DFT results

Formula  Space group  Case  Functional  Remark  Result  lab value
Sc2Co  I4/mcm  -  HSE12s  -  cell volume per atom 18.6 Å3/atom  volume 19.04 Å³/atom (diffraction)
Na2H2ClF3  Pm  +3% biaxial strain parallel to (001)  GGA-PBEsol  -  minimum optical phonon frequency ω_min at the Γ point (imaginary modes negative) 59.87 1/cm  -
In2SeS  R3m  -  PET-OMAD-S (machine-learned potential)  -  Hill-averaged shear modulus GH 21.44 GPa; Young's modulus (Voigt–Reuss–Hill average) 55.38 GPa; elastic stiffness constant C11 76.25 GPa; elastic stiffness constant C12 34.62 GPa; elastic stiffness constant C13 24.13 GPa; elastic stiffness constant C33 80.21 GPa  -
SrIn2SnO6  R3  -  SevenNet-l3i5 (machine-learned potential)  -  bulk modulus B 127 GPa  -
IrRu3  Imm2  -  SevenNet-0 (machine-learned potential)  -  highest Γ-point phonon frequency of the simulation cell 140.6 1/cm; mixing energy relative to Ru and Ir in the P63/mmc structure -33.00 meV per atom  -
NbIr2Al  Fm-3m  -  DFT-LDA  -  formation energy from the elements -0.49 eV atom⁻¹  -
ZnInAlSe3S  P1  -  HSE06 hybrid DFT  -  density 4.441 g/cm3; average nearest-neighbor distance 2.368 Å; length of lattice vector a 5.727 Å; unit-cell edge length b 5.732 Å; c lattice constant 6.743 Å; average nearest-neighbor distance around S (CN = 3) 2.374 Å  -
AgCu5  Pmmm  -  r2SCAN meta-GGA  -  calculated energy gap 0.00 eV  -
CsRbLi2Zn2O4  C222  under uniaxial strain of +2% in the [001] direction, other dimensions fixed  HSE06 hybrid DFT  -  calculated energy gap 3.89 eV  -
Pb2Ti3O8  C2/m  -  r2SCAN meta-GGA  -  formation energy from the elements -2.71 eV atom⁻¹  -
Nb5Hf  C2/m  under uniaxial strain of -1.5% in the [100] direction, other dimensions fixed  r2SCAN meta-GGA  -  minimum optical phonon frequency ω_min at the Γ point (imaginary modes negative) 91.58 1/cm  -
Cd2HgZnSe4  Cm  -  B3PW91  -  calculated energy gap 1.39 eV  -
Bi3GaSe6  R3m  -  GFN1-xTB (tight binding)  without LO-TO splitting  top zone-centre optical mode 239 1/cm  -
Ti3W2Si2C7  R3m  -  SevenNet-l3i5 (machine-learned potential)  -  cell volume per atom 12.3 Å3/atom  -
niobium diphosphide  C2/m  -1% biaxial strain parallel to (001)  r²SCAN+D3(BJ)  -  strain energy per atom 3.216 meV per atom; average in-plane normal stress (+ tensile, − compressive) -3.302 GPa  -
Ti3NbNi2  P4/mmm  -  GGA-PBEsol  -  density of states N(E) averaged over approximately EF ± 0.2 eV 1.281 states/eV per atom; elastic stiffness constant C11 178.8 GPa; elastic stiffness constant C12 185.6 GPa; elastic stiffness constant C13 129.8 GPa; elastic stiffness constant C33 185.3 GPa; elastic stiffness constant C44 51.90 GPa  -